{"formula": "6H-Ba4Ta2O9", "sg": "P63/m", "case": "substitutional H on the O site (5-fold site), 1-in-18 replacement", "xc": "HSE06 hybrid DFT", "lattice constant a [Å]": 6.107, "lattice constant c [Å]": 16.19, "mean distance from the doped site to its 2 nearest neighbours [Å]": 2.153, "change in volume per atom [%]": -0.874}
{"formula": "SnGeBi2Se5", "sg": "Cm", "xc": "r2SCAN meta-GGA", "lattice constant a [Å]": 13.30, "lattice constant b [Å]": 5.871, "lattice constant c [Å]": 9.390}
{"formula": "ordered Hf0.5Zr0.5SnS4", "sg": "C2/m", "case": "substitutional As on the S site (next to 1 Hf, 1 Sn and 1 Zr), 1-in-32 replacement", "xc": "r2SCAN meta-GGA", "lattice constant a [Å]": 12.92, "lattice constant b [Å]": 7.313, "lattice constant c [Å]": 7.424, "mean distance from the doped site to its 3 nearest neighbours [Å]": 2.751, "change in volume per atom [%]": 1.042}
{"formula": "In6N2P3As", "sg": "P3m1", "case": "substitutional C on the N site (site 2 of 2), 1-in-8 replacement", "xc": "r2SCAN meta-GGA", "lattice constant a [Å]": 3.966, "lattice constant c [Å]": 19.88, "mean distance from the doped site to its 4 nearest neighbours [Å]": 2.275, "change in volume per atom [%]": -0.035}
{"formula": "Ca2Sb2O7", "sg": "Imma", "case": "S substituting for O (2-fold site), 1 in 28", "xc": "HSE06 hybrid DFT", "lattice constant a [Å]": 7.471, "lattice constant b [Å]": 10.26, "lattice constant c [Å]": 7.468, "mean distance from the doped site to its 2 nearest neighbours [Å]": 2.345, "change in volume per atom [%]": 2.532}
{"formula": "Nb2Mo3N5 (niobium molybdenum nitride)", "sg": "P-6m2", "case": "substitutional S on the N site (site 3 of 3), 1-in-20 replacement", "xc": "r2SCAN meta-GGA", "lattice constant a [Å]": 2.923, "lattice constant c [Å]": 14.35, "mean distance from the doped site to its 6 nearest neighbours [Å]": 2.338, "change in volume per atom [%]": 2.189}
{"formula": "chalcopyrite zinc silicon arsenide", "sg": "I-42d", "case": "substitutional Ge on the Si site, 1-in-8 replacement", "xc": "r2SCAN meta-GGA", "lattice constant a [Å]": 5.621, "lattice constant c [Å]": 10.95, "mean distance from the doped site to its 4 nearest neighbours [Å]": 2.432, "change in volume per atom [%]": 0.617}
{"formula": "ordered CrTa0.5Nb0.5C2", "sg": "R-3m", "xc": "GGA-PBEsol", "lattice constant a [Å]": 3.071, "lattice constant c [Å]": 28.63}
{"formula": "La2Sc intermetallic", "sg": "R32", "case": "substitutional Ca on the La site (next to 6 La and 6 Sc), 1-in-16 replacement", "xc": "r2SCAN meta-GGA", "lattice constant a [Å]": 6.334, "lattice constant c [Å]": 17.05, "mean distance from the doped site to its 12 nearest neighbours [Å]": 3.669, "change in volume per atom [%]": 0.331}
{"formula": "La3Ir4P4", "sg": "Immm", "case": "Au substituting for Ir (4-fold site), 1 in 12", "xc": "r2SCAN meta-GGA", "lattice constant a [Å]": 4.138, "lattice constant b [Å]": 4.138, "lattice constant c [Å]": 24.36, "mean distance from the doped site to its 4 nearest neighbours [Å]": 2.610, "change in volume per atom [%]": 1.264}
{"formula": "bismuth tungstate (Bi2WO6)", "sg": "Aea2", "xc": "r2SCAN meta-GGA", "lattice constant a [Å]": 5.492, "lattice constant b [Å]": 16.61, "lattice constant c [Å]": 5.510, "density [g/cm³]": 9.222, "mean distance to the nearest neighbour [Å]": 1.991, "mean distance from W to its 4 nearest neighbours [Å]": 1.843, "experimental value": "Bi2WO6 (Aea2): a = 5.461 Å (nanostructure, powder XRD, on the paper's own axes); Bi2WO6 (Pca21): density = 9.5 g/cm³"}
{"formula": "TiNb2Mo3", "sg": "P4/mmm", "xc": "r2SCAN meta-GGA", "lattice constant a [Å]": 3.201, "lattice constant c [Å]": 9.574}
{"formula": "MgLaYAl", "sg": "F-43m", "case": "Ba substituting for La, 1 in 8", "xc": "GGA-PBEsol", "lattice constant a [Å]": 7.499, "mean distance from the doped site to its 8 nearest neighbours [Å]": 3.313, "change in volume per atom [%]": 1.386}
{"formula": "MgPt4Zn2Ge", "sg": "P4/mmm", "case": "Ni substituting for Zn (next to 4 Ge and 8 Pt), 12.5% Ni", "xc": "r2SCAN meta-GGA", "lattice constant a [Å]": 4.017, "lattice constant c [Å]": 7.256, "mean distance from the doped site to its 12 nearest neighbours [Å]": 2.689, "change in volume per atom [%]": -0.699}
{"formula": "ordered Sn0.5Ge0.5", "sg": "P63/mmc", "xc": "r2SCAN meta-GGA", "lattice constant a [Å]": 4.328, "lattice constant c [Å]": 14.20, "density [g/cm³]": 5.518, "mean distance to the nearest neighbour [Å]": 2.555, "shortest distance between two atoms other than H [Å]": 2.457}
{"formula": "bixbyite indium oxide", "case": "substitutional Cr on the In site (site 1 of 2), 1-in-16 replacement", "xc": "r2SCAN meta-GGA", "lattice constant a [Å]": 10.10, "mean distance from the doped site to its 6 nearest neighbours [Å]": 2.035, "change in volume per atom [%]": -1.624}
{"formula": "stannite Cu2ZnGeS4", "sg": "I-42m", "case": "Ga substituting for Cu, 1 in 10", "xc": "r2SCAN meta-GGA", "lattice constant a [Å]": 5.342, "lattice constant c [Å]": 10.67, "mean distance from the doped site to its 4 nearest neighbours [Å]": 2.296, "change in volume per atom [%]": 2.760}
{"formula": "thallium tin trichloride (TlSnCl3)", "sg": "R3c", "xc": "GGA-PBEsol", "lattice constant a [Å]": 7.899, "lattice constant c [Å]": 17.42}
{"formula": "La2InBi5 intermetallic", "sg": "Cmmm", "case": "substitutional Ge on the In site, 1-in-4 replacement", "xc": "r2SCAN meta-GGA", "lattice constant a [Å]": 9.742, "lattice constant b [Å]": 9.896, "lattice constant c [Å]": 5.078, "mean distance from the doped site to its 12 nearest neighbours [Å]": 3.455, "change in volume per atom [%]": -0.756}
{"formula": "Hf2CrRh intermetallic", "sg": "P4/mmm", "xc": "r2SCAN meta-GGA", "lattice constant a [Å]": 3.219, "lattice constant c [Å]": 6.524, "density [g/cm³]": 12.58, "mean distance to the nearest neighbour [Å]": 2.794, "shortest distance between two atoms [Å]": 2.788}
{"formula": "ordered PbS0.75Te0.25", "sg": "Pm", "xc": "r²SCAN+rVV10", "lattice constant a [Å]": 6.187, "lattice constant b [Å]": 4.290, "lattice constant c [Å]": 8.645}
{"formula": "LiZrPtGa intermetallic", "sg": "F-43m", "xc": "r2SCAN meta-GGA", "lattice constant a [Å]": 6.310}
{"formula": "Hf4CN2", "sg": "I-4m2", "xc": "r2SCAN meta-GGA", "lattice constant a [Å]": 4.537, "lattice constant c [Å]": 9.157}
{"formula": "In2Ga2Al3N7 (indium gallium aluminum nitride)", "sg": "R3m", "xc": "r2SCAN meta-GGA", "lattice constant a [Å]": 3.233, "lattice constant c [Å]": 56.15}